First-principles data

Fe3Si [Fm-3m] by LDA -> lattice constant a 5.461 Å [expt.: a = 5.64 Å]
monoclinic TaCl5 [C2/m, No. 12] by BEEF-vdW -> lattice constant a 19.166 Å, lattice constant b 18.463 Å, lattice constant c 6.170 Å, cell angle β 90.86 degrees
cubic WZnBa2O6 [Fm-3m, No. 225] by r2SCANh -> lattice constant a 8.109 Å [expt.: a = 8.118 Å (diffraction)]
cubic Yb [Fm-3m, No. 225] by r2SCAN+D4 -> lattice constant a 5.177 Å [expt.: a = 5.46 Å (fcc, 298 K)]
cubic TaC by PBE -> lattice constant a 4.475 Å [expt.: a = 4.457 Å (halite type)]
B2 ScAl [Pm-3m] by BLYP -> lattice constant a 3.414 Å [expt.: a = 3.45 Å (CsCl type, 298 K)]
Cs3As [P63cm] by r²SCAN -> lattice constant a 10.851 Å, lattice constant c 11.253 Å [expt.: a = 10.783, c = 11.147 Å (293 K, diffraction)]
kyawthuite (BiSbO4) by r²SCAN -> lattice constant a 12.056 Å, lattice constant b 4.917 Å, lattice constant c 5.507 Å, cell angle β 104.96 degrees [expt.: b = 4.889 Å (powder XRD, on the paper's own axes)]
C15 Al2Sc [Fd-3m, No. 227] by HSE06 -> lattice constant a 7.565 Å [expt.: a = 7.58 Å (powder XRD)]
C15 Fe2Y [Fd-3m, No. 227] by PBEsol -> lattice constant a 7.120 Å [expt.: a = 7.363 Å (MgCu2 type (C15))]
rutile CrO2 [P42/mnm, No. 136] by revPBE+D3 -> lattice constant a 4.424 Å, lattice constant c 2.919 Å [expt.: a = 4.423, c = 2.918 Å (rutile, powder XRD)]
L12 Al3Li by optB86b-vdW -> lattice constant a 4.019 Å [expt.: a = 4.01 Å (δ' (L12))]
Na2ZnGe2Se6 [I4/mcm] by LAK -> lattice constant a 7.967 Å, lattice constant c 19.163 Å [expt.: a = 7.757, c = 18.734 Å (293 K, diffraction)]
Ga4SnS7 [Pc] by vdW-DF3-opt2 -> lattice constant a 7.283 Å, lattice constant b 6.369 Å, lattice constant c 12.452 Å, cell angle β 106.81 degrees [expt.: a = 7.269, b = 6.361, c = 12.408 Å (293 K, X-ray diffraction, on the paper's own axes)]
antifluorite Mg2Ge by PBE -> lattice constant a 6.420 Å [expt.: a = 6.38 Å (antifluorite, 298 K)]
rock-salt InTe by PBE+D3 -> lattice constant a 6.186 Å [expt.: a = 6.177 Å (298 K)]
Ca4GdO(BO3)3 [Cm] by B3LYP -> lattice constant a 8.144 Å, lattice constant b 16.168 Å, lattice constant c 3.581 Å, cell angle β 101.29 degrees [expt.: a = 8.105, b = 16.032, c = 3.56 Å (295 K, powder XRD, on the paper's own axes)]
Rb2In2(Te4O10)(TeO3)2 [P-1] by revPBE+D3 -> lattice constant a 5.807 Å, lattice constant b 7.642 Å, lattice constant c 11.178 Å, cell angle α 79.68 degrees, cell angle β 89.43 degrees, cell angle γ 69.45 degrees
Pt2Si [I4/mmm] by HSE06 -> lattice constant a 3.945 Å, lattice constant c 5.899 Å [expt.: a = 3.948, c = 5.963 Å (diffraction)]
calcium ferrite-type In2SrO4 by revPBE -> lattice constant a 10.049 Å, lattice constant b 3.339 Å, lattice constant c 11.735 Å [expt.: a = 9.809, b = 3.265, c = 11.449 Å (diffraction, on the paper's own axes)]
mixed-valence perovskite AuCsCl3 by r2SCAN+rVV10 -> lattice constant a 7.342 Å, lattice constant c 10.799 Å [expt.: a = 7.495, c = 10.88 Å (tetragonal distorted perovskite, powder X-ray diffraction)]
orthorhombic Pb2V3O18Se5 [Pnma, No. 62] by r2SCAN+D3 -> lattice constant a 16.773 Å, lattice constant b 10.698 Å, lattice constant c 9.005 Å [expt.: a = 17.013, b = 10.71, c = 9.059 Å (293 K, diffraction, on the paper's own axes)]
tetragonal PbLi2GeS4 [I-42m, No. 121] by revPBE -> lattice constant a 6.580 Å, lattice constant c 8.172 Å [expt.: a = 6.522, c = 7.76 Å (tetragonal, 173 K)]
SrGe2 [P-3m1] by r2SCAN+D3 -> lattice constant a 4.103 Å, lattice constant c 5.122 Å [expt.: a = 4.104, c = 5.165 Å (diffraction)]